[HSEsol] Cd15AlGe15BiAs32 (space group P1): net spin moment = 0.00 μB per atom
[r2SCAN meta-GGA] Pd14MnAgS16 (space group C2) (remark: the magnetic order is undecided): net spin moment = 0.00 μB per atom
[r2SCAN meta-GGA] V4Mg2KSi8O24 (space group P2): mean atomic volume = 12.3 Å³ per atom
[r²SCAN+rVV10] AgNaCsSeCl (space group Cmc21): ρ_calc = 4.30 g/cc, cohesive energy of the solid = 3.12 eV atom⁻¹
[r²SCAN+rVV10] ScGeTe3 (space group P-31m): formation energy = -0.77 eV atom⁻¹
[r2SCAN meta-GGA] ordered Mg0.5Zn0.5Te0.25S0.75 (space group P-4m2): ρ_calc = 3.60 g/cc, signed distance to the hull of all other phases (positive above) = 53 meV per atom, cohesive energy of the solid = 3.36 eV atom⁻¹
[DFT (PBEsol)] In16Ni16Pr6CaNa (space group C2/m), (001) slab, non-spin-polarized: electron work function = 2.77 eV
[r2SCAN meta-GGA] Ta2PtS6 (space group P-3m1) (remark: the magnetic order is undecided): net spin moment = 0.16 μB per atom
[r2SCAN meta-GGA] NiSc2Si6 (space group Cmmm), (130) slab, non-spin-polarized: surface formation energy = 1.41 J/m^2
[HSE06 hybrid DFT] RhVO4 (space group I41md): theoretical electronic band gap = 1.45 eV
[r²SCAN+U+rVV10] Na2Co5O10 (space group C2/m), (20-1) surface: surface formation energy = 1.00 J/m^2
[r2SCAN meta-GGA] AlRu2Si2 (space group P4/mmm): ρ_calc = 6.79 g/cc, signed distance to the hull of all other phases (positive above) = 29 meV per atom, cohesive energy of the solid = 5.78 eV atom⁻¹, DOS at EF = 0.35 per eV per atom
[r2SCAN meta-GGA] LiIrAl2 (space group Fm-3m), (111) surface (remark: on (111), next to Al, Ir and Li): energy of dissociatively adsorbed H2 with adjacent fragments, using the r²SCAN functional = -0.63 eV
[a learned potential (on structures that it relaxed and DFT didn't)] FeMnLi2O4 (space group Imma), ion: Li, by: vacancy, directions: 1: MLIP migration energy for vacancy-mediated Li diffusion along the most favorable pathway = 0.32 eV
[r2SCAN meta-GGA] Co4Cu3CaO12 (space group Im-3): formation energy = -1.27 eV atom⁻¹
[r2SCAN meta-GGA] In3Pt2 (space group P-3m1), neutral Pt monovacancy (V(Pt)): net magnetic moment of the vacancy supercell relative to the pristine supercell = 0.00 Bohr magnetons
[DFT (PBEsol)] 2H-CuAlO2 (space group P63/mmc): B0 = 182 GPa; vs experiment: CuAlO2 (R-3m): bulk modulus 200 GPa (high-pressure X-ray diffraction)
[r2SCAN meta-GGA] Cd3GeTe4 (space group P-43m), (331) slab (remark: may be polar): surface formation energy = 0.24 J/m^2
[r2SCAN meta-GGA] Ta2PtO7 (space group C2/c): modulus of elasticity in shear = 87 GPa, Young's modulus E = 221 GPa
[r²SCAN+rVV10] Na2PSe2S (space group C2/m), (110) surface: ionization energy = 4.96 eV
[r²SCAN+rVV10] Zn4PNCl2 (space group I-42m): formation energy = -0.63 eV atom⁻¹
[HSE06 hybrid DFT] W4SbAs2Se8 (space group P-1): theoretical minimum direct band gap = 1.54 eV, theoretical Eg (with SOC) = 1.08 eV
[DFT (PBEsol)] Pt7Ir3Rb2Si5 (space group C2): formation energy = -0.38 eV atom⁻¹
[r2SCAN meta-GGA] Sr10As2Se7 (space group C2/m): formation energy = -2.08 eV atom⁻¹